First-principles data

[MACE-MPA-0 (machine-learned potential)] Mg3Nb2O8 [C2/m, monoclinic], -4.5% strain along [001], no Poisson relaxation (remark: without LO-TO splitting): highest Γ-point phonon frequency = 819 cm^-1
[MACE-MPA-0 (machine-learned potential)] NbCu [Cmcm, orthorhombic] (remark: without LO-TO splitting): highest Γ-point phonon frequency = 211 cm^-1
[PBEsol] AgZnBiO4 [I-4, tetragonal] (remark: without LO-TO splitting): highest Γ-point phonon frequency = 535 cm^-1
[PBEsol] RuGe2 [C2/m], -0.5% uniaxial strain along [100] (remark: without LO-TO splitting): highest Γ-point phonon frequency = 336 cm^-1
[PBEsol] Al2PAs [R-3m, rhombohedral], +1.6% equibiaxial strain in (0001) (remark: without LO-TO splitting): highest Γ-point phonon frequency = 343 cm^-1
[PET-MAD-S 1.6 (machine-learned potential)] Cs2NbF4 [I4/mmm, tetragonal] (remark: without LO-TO splitting): highest Γ-point phonon frequency = 461 cm^-1
[r2SCAN] MnOsSi4 [P4/mmm, tetragonal] (remark: without LO-TO splitting): highest Γ-point phonon frequency = 568 cm^-1
[HSE06] KAu2PSe4 [I222, orthorhombic] (remark: without LO-TO splitting): highest Γ-point phonon frequency = 439 cm^-1
[r2SCAN+rVV10] HfPt2Se5Te [Cm] (remark: without LO-TO splitting): highest Γ-point phonon frequency = 245 cm^-1
[PET-OMAD-S (machine-learned potential)] HfWGe2Si2 [P4mm] (remark: without LO-TO splitting): highest Γ-point phonon frequency = 352 cm^-1
[r2SCAN+D3(BJ)] TiNBr [R-3m] (remark: without LO-TO splitting): highest Γ-point phonon frequency = 649 cm^-1
[SevenNet-l3i5 (machine-learned potential)] HfRh2Cu [Fm-3m, cubic] (remark: without LO-TO splitting): highest Γ-point phonon frequency = 183 cm^-1
[MACE-MPA-0 (machine-learned potential)] TiZrMo2Si2 [I4mm], on the lattice of TiZrTa2Si2 (remark: without LO-TO splitting): highest Γ-point phonon frequency = 306 cm^-1
[HISS] YSi2 (yttrium disilicide) [P6/mmm, hexagonal], under uniaxial strain of +2.4% in the [1-100] direction (remark: without LO-TO splitting): highest Γ-point phonon frequency = 479 cm^-1
[r2SCAN+rVV10] CaAu2F8 [C2/m, monoclinic] (remark: without LO-TO splitting): highest Γ-point phonon frequency = 604 cm^-1
[HSE06] Co3InN [Pm-3m, cubic] (remark: without LO-TO splitting): highest Γ-point phonon frequency = 581 cm^-1
[PBEsol] TaNbPt2Au8 [C2/m, monoclinic] (remark: without LO-TO splitting): highest Γ-point phonon frequency = 196 cm^-1
[r2SCAN] Nb2IrPt5 [I4/mmm], -2% uniaxial strain along [100] (remark: without LO-TO splitting): highest Γ-point phonon frequency = 184 cm^-1
[r2SCAN] CaSr4Se3S2 [Cm, monoclinic] (remark: without LO-TO splitting): highest Γ-point phonon frequency = 229 cm^-1
[PBEsol] MgGeSb2 [I-42d] (remark: without LO-TO splitting): highest Γ-point phonon frequency = 254 cm^-1
[PBEsol] CsK2Bi [Fm-3m, cubic] (remark: without LO-TO splitting): highest Γ-point phonon frequency = 105 cm^-1
[vdW-DF3-opt1] Xe [P63/mmc], at 3 GPa (remark: without LO-TO splitting): highest Γ-point phonon frequency = 91 cm^-1
[MACE-MPA-0+D3(BJ) (machine-learned potential)] BiAlSe3 [R3m, rhombohedral] (remark: without LO-TO splitting): highest Γ-point phonon frequency = 307 cm^-1
[PBEsol] Mg2SeTe [P3m1] (remark: without LO-TO splitting): highest Γ-point phonon frequency = 292 cm^-1
[PBEsol] Co6Zn3Si2Ge [Cmmm], -2% biaxial strain in the (001) plane (remark: without LO-TO splitting): highest Γ-point phonon frequency = 400 cm^-1
[PBEsol] CuO [P42/mmc], -1.6% uniaxial strain along [100] (remark: without LO-TO splitting): highest Γ-point phonon frequency = 540 cm^-1 [observed: unstrained CuO (monoclinic (tenorite), C2/c): highest zone-centre phonon 625 cm⁻¹ (powder, 300 K, Raman spectroscopy)]
[PBEsol] CuReO4 (copper(I) perrhenate) [I-4, tetragonal] (remark: without LO-TO splitting): highest Γ-point phonon frequency = 967 cm^-1 [observed: CuReO4 (I41cd): highest zone-centre phonon 955 cm⁻¹ (295 K, Raman spectroscopy)]
[HSE06] Al3PAsSb [Cm, monoclinic] (remark: without LO-TO splitting): highest Γ-point phonon frequency = 425 cm^-1
[HSE06+D3(BJ)] Mo3PtS7Te [P3m1, trigonal] (remark: without LO-TO splitting): highest Γ-point phonon frequency = 489 cm^-1
[r2SCAN] MgCd3Te4 [Amm2, orthorhombic] (remark: without LO-TO splitting): highest Γ-point phonon frequency = 249 cm^-1
[PET-OMat-S (machine-learned potential)] Pd2Cd5Au [Cmmm, orthorhombic] (remark: doubtful: it relaxed to a cell whose proportions differ from the given one's by over 8%; without LO-TO splitting): highest Γ-point phonon frequency = 165 cm^-1
[SevenNet-0 (machine-learned potential)] Ga2FeAsS3 [Cm, monoclinic] (remark: not the ground state; without LO-TO splitting): highest Γ-point phonon frequency = 359 cm^-1